r2SCAN+U gives tetragonal iron phosphate in I4$_1$md a volume per atom of 9 A^3/atom. Experiment gives FePO4 (P3121) a volume of 13.62 Å³/atom (173 K, diffraction).
r2SCANh gives NaBaZnInO4 in I-4 a magnetization M of 0.0 μB/atom.
r²SCAN predicts that tetragonal CoMnFeCrN$_4$ in I-4 has a N(E$_F$) of 0.39 per eV per atom.
r2SCAN+rVV10 gives CaPbMgSnTe4 in Pmmm a modulus of rigidity (G) of 28 GPa and an E of 69 GPa.
r2SCAN+rVV10 gives hexagonal Li$_2$TlBi in P6$_3$/mmc a volume per atom of 23 A^3/atom.
r²SCAN gives tetragonal V$_2$ZnSn$_2$ in I4/mmm a calculated density of 7.57 g/cm³, an energy relative to competing phases of 152 meV/atom, an E$_{coh}$ of 3.43 eV/atom and a N(E$_F$) of 0.23 per eV per atom.
r²SCAN predicts that rhombohedral iridium(III) oxide in R-3c has a calculated density of 13.06 g/cm³, an energy relative to competing phases of 375 meV/atom and an E$_{coh}$ of 5.03 eV/atom.
r²SCAN predicts that rhombohedral Th$_2$Mn$_3$Si in R-3m has a volume per atom of 20 A^3/atom.
the RPA on the spins' coupling (on r2SCAN+U's orbitals) gives trigonal Ni$_3$Mo$_5$Cl$_{24}$ in P-31m (u: 6.0) a RPA energy gain of ferromagnetic over antiparallel alignment of -70 meV per magnetic atom.
r²SCAN predicts that the (001) facet of monoclinic Na$_{10}$Ni$_7$Al$_{12}$O$_{36}$ in C2/m (remark: may be polar) has an E$_{surf}$ of 1.8 J m-2.
r²SCAN predicts that Ca2Pd5Au2Bi in P4/mbm has a modulus of rigidity (G) of 28 GPa and an E of 77 GPa.
r²SCAN predicts that the (10-10) facet of hexagonal LiBa$_3$RuIrO$_9$ in P6$_3$mc has an E$_{surf}$ of 0.7 J m-2.
r²SCAN predicts that monoclinic Li$_5$N in C2/c has a formation energy of -0.3 eV/atom.
r2SCAN+U gives tetragonal lithium manganese(III) oxide a modulus of rigidity (G) of 72 GPa and an E of 179 GPa.
r2SCAN+rVV10 predicts that hexagonal Ba$_3$Ti$_3$O$_6$(BO$_3$)$_2$ in P-62m has a formation energy of -3.3 eV/atom.
HSE predicts that orthorhombic NaLaTc$_2$O$_6$ in Pmc2$_1$ has a magnetization M of 0.0 μB/atom.